Computed values

hexagonal Nd3Mn8Ge4 (space group P63mc, No. 186) was studied in PBE, where its lattice constant a equals 8.835 Å and its lattice constant c equals 7.514 Å. tetragonal Ce2GaSb4As (space group I4mm, No. 107) was studied in PBEsol, where its lattice constant a equals 4.392 Å, its lattice constant c equals 19.57 Å, its density equals 8.021 g/cm³ and its mean distance to the nearest neighbour equals 3.106 Å. Al2PAs (space group R3m) was studied in PBE, where its lattice constant a equals 3.972 Å, its lattice constant c equals 19.46 Å, its density equals 2.995 g/cm³ and its mean distance to the nearest neighbour equals 2.410 Å. Within PBE, monoclinic In4TeSe2S (space group Cm, No. 8) is found to have a lattice constant a of 11.69 Å, a lattice constant b of 6.904 Å, a lattice constant c of 8.240 Å, a density of 5.450 g/cm³, a mean distance to the nearest neighbour of 2.785 Å and a β of the conventional cell of 134.6 °. orthorhombic Ba2CuFe2O5 (space group Immm, No. 71) was studied in PBE+U, where its lattice constant a equals 3.668 Å, its lattice constant b equals 4.286 Å and its lattice constant c equals 18.64 Å. Within PBEsol, monoclinic Ag2Al2SeS3 (space group C2, No. 5) (ε_biax = +1.5% in the (001) plane) is found to have a lattice constant a of 12.15 Å, a lattice constant b of 5.742 Å, a lattice constant c of 5.643 Å, a density of 4.255 g/cm³, a mean distance to the nearest neighbour of 2.348 Å and a shortest distance from Ag to its first shell of neighbours of 2.504 Å. Measurements on Pt (cubic, Fm-3m) find a density of 21450 kg/m³, or 21.45 g/cm³ (293 K). hcp Pt (space group P63/mmc) was studied in r2SCAN, where its lattice constant a equals 2.737 Å, its lattice constant c equals 4.762 Å, its density equals 20.97 g/cm³, its mean distance to the nearest neighbour equals 2.737 Å and its shortest distance from Pt to another atom equals 2.737 Å. In the lab, GaPO4 (P3121) shows a = 4.9, c = 11.05 Å (single crystal) and a density of 3.567 g/cm³ (trigonal). alpha-GaPO4 (space group P3121) was studied in PBE, where its lattice constant a equals 5.010 Å, its lattice constant c equals 11.26 Å, its density equals 3.354 g/cm³, its mean distance to the nearest neighbour equals 1.596 Å, its shortest distance from O to its first shell of neighbours equals 1.547 Å and its longest distance from O to its first shell of neighbours equals 1.547 Å. Within r2SCAN, rhombohedral Zr4WC5 (space group R-3m, No. 166) (ε_biax = +2% in the (0001) plane) is found to have a lattice constant a of 3.339 Å, a lattice constant c of 39.71 Å, a density of 7.910 g/cm³, a mean distance to the nearest neighbour of 2.324 Å, a shortest distance from C to its first shell of neighbours of 2.250 Å and a longest distance from C to its first shell of neighbours of 2.372 Å. Al3Ga3WO12 (space group R3) was studied in PBEsol, where its lattice constant a equals 8.750 Å, its lattice constant c equals 8.181 Å, its density equals 6.115 g/cm³, its mean distance to the nearest neighbour equals 1.888 Å, its shortest distance from Al to its first shell of neighbours equals 1.850 Å and its longest distance from Al to its first shell of neighbours equals 2.022 Å. orthorhombic CoNiSi2 (space group Pmc21, No. 26) (P = 12 GPa) was studied in PBE, where its lattice constant a equals 3.006 Å, its lattice constant b equals 5.753 Å, its lattice constant c equals 5.208 Å, its density equals 6.408 g/cm³, its mean distance to the nearest neighbour equals 2.245 Å and its shortest distance from Ni to its first shell of neighbours equals 2.268 Å. SrBi2Ni2O7 (space group C2) was studied in PBE+U, where its lattice constant a equals 9.777 Å, its lattice constant b equals 5.410 Å, its lattice constant c equals 8.358 Å and its β of the conventional cell equals 112.8 °. orthorhombic Ti2V4TaNbSi8 (space group Amm2, No. 38) ([100] axis strained uniaxially by -1.6%) was studied in PBEsol, where its lattice constant a equals 7.836 Å, its lattice constant b equals 6.211 Å, its lattice constant c equals 9.198 Å, its density equals 5.920 g/cm³, its mean distance to the nearest neighbour equals 2.552 Å and its shortest distance from Ta to its first shell of neighbours equals 2.609 Å. As measured, YBa2Cu3O7 (Pmmm) has a = 3.819, b = 3.883, c = 11.669 Å (295 K, on the paper's own axes). As measured, unstrained YBa2Cu3O7 (Pmmm) has a density of 6.38 g/cm³ (300 K, oxygen content 7-y, X-ray density). YBCO (YBa2Cu3O7) (-1% uniaxial strain along [100]) was studied in PBEsol, where its lattice constant a equals 3.767 Å, its lattice constant b equals 3.891 Å, its lattice constant c equals 11.57 Å, its density equals 6.524 g/cm³, its mean distance to the nearest neighbour equals 2.070 Å and its shortest distance from Ba to its first shell of neighbours equals 2.719 Å. trigonal CaTiMoO6 (space group P312, No. 149) ([0001] axis strained uniaxially by -1%) was studied in r2SCAN, where its lattice constant a equals 5.132 Å, its lattice constant c equals 4.950 Å, its density equals 4.117 g/cm³, its mean distance to the nearest neighbour equals 1.972 Å, its shortest distance from Mo to its first shell of neighbours equals 1.916 Å and its longest distance from Mo to its first shell of neighbours equals 1.916 Å. Ge2SbGaTe5 (space group P3m1) (+2% biaxial strain in the (0001) plane) was studied in rev-vdW-DF2, where its lattice constant a equals 4.278 Å, its lattice constant c equals 16.37 Å, its density equals 6.239 g/cm³, its mean distance to the nearest neighbour equals 2.949 Å, its shortest distance from Sb to its first shell of neighbours equals 3.018 Å and its longest distance from Sb to its first shell of neighbours equals 3.206 Å. Within PBEsol, Ga4AlAs5 (space group I-4) (-2.4% biaxial strain in the (001) plane) is found to have a lattice constant a of 8.780 Å, a lattice constant c of 5.817 Å, a density of 5.040 g/cm³, a mean distance to the nearest neighbour of 2.441 Å, a shortest distance from Ga to its first shell of neighbours of 2.444 Å and a longest distance from Ga to its first shell of neighbours of 2.445 Å. rhombohedral GeSi3C6 (space group R3m, No. 160) (P = 0.5 GPa) was studied in rev-vdW-DF2, where its lattice constant a equals 2.813 Å, its lattice constant c equals 44.29 Å, its density equals 3.758 g/cm³, its mean distance to the nearest neighbour equals 1.743 Å, its shortest distance from Si to its first shell of neighbours equals 1.818 Å and its longest distance from Si to its first shell of neighbours equals 2.385 Å. monoclinic Cu2Sc2S3Se (space group C2, No. 5) (P = 0.5 GPa) was studied in PBEsol, where its lattice constant a equals 12.47 Å, its lattice constant b equals 5.502 Å, its lattice constant c equals 5.336 Å, its density equals 3.896 g/cm³, its mean distance to the nearest neighbour equals 2.334 Å and its shortest distance from Sc to its first shell of neighbours equals 2.432 Å. Within r2SCAN, Cd2HgTe3 (space group P3m1) is found to have a lattice constant a of 4.645 Å, a lattice constant c of 11.35 Å, a density of 6.326 g/cm³, a mean distance to the nearest neighbour of 2.841 Å, a shortest distance from Hg to its first shell of neighbours of 2.846 Å and a longest distance from Hg to its first shell of neighbours of 2.847 Å. Within PBE+U, cubic Gd3AuCu2 (space group Fd-3m, No. 227) is found to have a lattice constant a of 12.91 Å. Within r2SCAN, Mg2Zn3O5 (space group Imm2) (+1.5% biaxial strain in the (010) plane) is found to have a lattice constant a of 3.277 Å, a lattice constant b of 15.88 Å, a lattice constant c of 4.626 Å, a density of 4.480 g/cm³, a mean distance to the nearest neighbour of 1.979 Å and a shortest distance from Mg to its first shell of neighbours of 1.974 Å. Cd6SSe2Te3 (space group Cm) was studied in PBE, where its lattice constant a equals 16.68 Å, its lattice constant b equals 4.509 Å, its lattice constant c equals 10.72 Å, its density equals 5.338 g/cm³, its mean distance to the nearest neighbour equals 2.699 Å and its β of the conventional cell equals 105.6 °. orthorhombic NaCdSb (space group Pnma, No. 62) (ε_biax = +0.8% in the (001) plane) was studied in PBEsol, where its lattice constant a equals 7.991 Å, its lattice constant b equals 4.773 Å, its lattice constant c equals 8.366 Å, its density equals 5.353 g/cm³, its mean distance to the nearest neighbour equals 2.976 Å and its shortest distance from Cd to its first shell of neighbours equals 2.857 Å.